SnLi$_3$B$_5$O$_{10}$ in P$\bar{1}$, triclinic
functional: DFT (r2SCAN)
calculated electronic band gap: 4.24 eV

Cd$_4$GeS$_6$ in Cc, monoclinic
functional: hybrid DFT (HSE06)
mean atomic volume: 24.1 A^3/atom
measured: volume 23.06 Å³/atom (293 K, diffraction)

La2Cu9In3 in Pnnm, (001) surface
functional: DFT (r2SCAN)
work function: 3.86 eV

V$_{16}$FeSi$_7$O$_{56}$ in P$\bar{1}$, triclinic
functional: DFT (r2SCAN)
bulk elastic modulus: 36 GPa

Nb$_3$Te in P4/nmm, tetragonal
functional: rev-vdW-DF2
mean atomic volume: 20.6 A^3/atom

cubic Tl$_2$O$_3$, non-spin-polarized
functional: DFT (r2SCAN)
density: 10.15 g/cc
atomization energy per atom: 3.29 eV per atom
density of states at the Fermi level: 0.05 per eV per atom
measured: Tl2O3 (Ia-3): density 10.19 g/cm³ (288 to 298 K, black form), cohesive energy 3.12 eV per atom (heats of formation)

InCu$_6$O$_8$(111) surface in Fm$\bar{3}$m, cubic
functional: DFT (r2SCAN)
r²SCAN ΔE$_{ads}$(H): -1.47 eV
*CH$_3$ adsorption energy ΔE from r2SCAN: -0.19 eV
difference in adsorption energy (H minus CH$_3$) at the r2SCAN level: -1.28 eV

TaCuGe2 in P4/nmm, (001) surface, slab: large
functional: DFT (r2SCAN)
r²SCAN ΔE$_{ads}$(Cl): -1.44 eV

ZrMnO$_3$ in R3c, rhombohedral
functional: r2SCAN+U, at 300 K with vibrations
finite-temperature volume V at 300 K (r²SCAN+U, vibrations included): 12.34 A^3/atom

ZnCu$_2$SiSeS$_3$ in Pc, monoclinic
functional: hybrid DFT (HSE06)
mean atomic volume: 19.1 A^3/atom

Ba2W2N5 in C2/m, (001) surface
functional: DFT (r2SCAN)
work function: 1.37 eV

Sn$_2$Rb$_2$O$_3$ in R$\bar{3}$m, rhombohedral
functional: hybrid DFT (HSE06)
calculated minimum direct band gap: 1.66 eV